r2SCANh predicts that perovskite KZnF3 [#221] has a calculated band gap of 5.86 eV.
B3LYP gives orthorhombic perovskite LaScO3 a volume of 13.6 Å³/atom. Experiment gives it a volume of 13.31 Å³/atom (diffraction).
HISS predicts that klockmannite CuSe [P63/mmc] (on the r2SCAN structure) has a calculated band gap of 0.00 eV.
r2SCAN+rVV10 gives pyrite FeS2 a bulk modulus of 162 GPa. In experiments on it, the bulk modulus is 147.4 GPa (pyrite, isotropic polycrystalline average).
HSE06 gives columbite CoNb2O6 (using the r²SCAN-relaxed structure) (remark: on the structure from r²SCAN) an electronic permittivity of 5.02.
PBE0 gives In6S7 [#11] an energy of formation of -0.64 eV/atom.
G0W0@r2SCAN, plus r2SCAN's shift by spin-orbit coupling gives TlAsSe2 [#14] (cell and ions relaxed in r2SCAN+rVV10) a calculated least direct gap of 1.71 eV.
B3LYP gives rhombohedral CsGeCl3 (remark: it relaxed far from the starting structure) a calculated least direct gap of 4.02 eV.